Calculated properties

Q: What does LDA give for SnGeSi$_6$ (R3m)?
A: The bulk modulus B$_0$ is 85 GPa.

Q: What does GGA-PBE give for Hg$_2$PbP$_2$ (mercury lead phosphide) (P$\bar{4}$m2)?
A: The bulk modulus B$_0$ is 56 GPa.

Q: What does SevenNet-0+D3(BJ) (machine-learned potential) give for Hf2ZrSnS8 (I-42m)?
A: The bulk modulus B$_0$ is 105 GPa.

Q: What does MACE-MPA-0 (machine-learned potential) give for Cd$_5$S$_3$SeTe (Imm2)?
A: The bulk modulus B$_0$ is 44 GPa.

Task: estimate the MACE-MPA-0+D3(BJ) (machine-learned potential) result for Zn$_4$Se$_3$Te (Cm).
Answer: bulk modulus B$_0$ 60 GPa

Task: estimate the LDA result for Pt (Fm-3m).
Answer: bulk modulus B$_0$ 311 GPa
As measured, it has a bulk modulus of 273 GPa (300 K, isothermal, Vinet equation-of-state fit to shock and static data).

Q: What does rigid-ion Morse (force field) give for GeSnO$_4$ (Cmmm)?
A: The bulk modulus B$_0$ is 247 GPa.

Task: estimate the PET-OMat-S (machine-learned potential) result for FeNiP (iron nickel phosphide) (Pm).
Answer: bulk modulus B$_0$ 200 GPa

Task: estimate the r²SCAN result for rock-salt PbSe.
Answer: bulk modulus B$_0$ 52 GPa
Experiment gives it a bulk modulus of 47.9 GPa (rock salt, 298 K, high-pressure neutron powder diffraction).

Task: estimate the SevenNet-l3i5 (machine-learned potential) result for CaPbNb2O6 (P4/mmm).
Answer: bulk modulus B$_0$ 162 GPa

Q: What does GGA-PBEsol give for Sc$_2$GaAlO$_6$ (scandium gallium aluminum oxide) (P$\bar{6}$m2)?
A: The bulk modulus B$_0$ is 200 GPa.

Q: What does SevenNet-0 (machine-learned potential) give for CaCl2 (Fm-3m)?
A: The bulk modulus B$_0$ is 38 GPa.